DFT results

Task: estimate the r2SCAN meta-GGA result for SnSi<sub>2</sub>GeSe<sub>8</sub> [No. 5].
Answer: Debye temperature from elastic constants 189.5 K

Task: estimate the DFT (PBEsol) result for Hf3Zr6N [Cmc21].
Answer: Debye temperature from elastic constants 306.2 K

Task: estimate the HSE06 hybrid DFT result for Au<sub>2</sub>AgK<sub>3</sub>As<sub>2</sub> [No. 12].
Answer: Debye temperature from elastic constants 142.9 K

Task: estimate the r2SCAN meta-GGA result for Rh2As2TeSe [P21].
Answer: Debye temperature from elastic constants 400.2 K

Q: What does DFT (PBEsol) give for strontium zinc oxide [No. 152]?
A: The Debye temperature from elastic constants is 331.8 K.

Task: estimate the HSE06 hybrid DFT result for Al<sub>2</sub>Zn<sub>2</sub>Ca [No. 139].
Answer: Debye temperature from elastic constants 361.6 K

Q: What does PET-OMAD-S (machine-learned potential) give for GaAl<sub>3</sub>Ag<sub>4</sub>Mg<sub>4</sub>Ba<sub>4</sub> [No. 160]?
A: The Debye temperature from elastic constants is 196.9 K.

Task: estimate the r2SCAN meta-GGA result for ZrIrGe [Pnma].
Answer: Debye temperature from elastic constants 373.7 K
Experimentally, it has a Debye temperature of 374 K (polycrystal, calorimetric, T^3 term of low-temperature specific heat).

Q: What does DFT (PBEsol) give for CuHf<sub>2</sub>Ge [No. 11]?
A: The Debye temperature from elastic constants is 310.0 K.

Task: estimate the DFT (PBEsol) result for Rh<sub>2</sub>TaMg [No. 139].
Answer: Debye temperature from elastic constants 357.0 K

Task: estimate the DFT (PBEsol) result for GaFe<sub>2</sub>Y<sub>2</sub> [No. 10].
Answer: Debye temperature from elastic constants 316.2 K

Task: estimate the HSE06 hybrid DFT result for SnAl<sub>4</sub>SiSe<sub>2</sub> [No. 82].
Answer: Debye temperature from elastic constants 343.5 K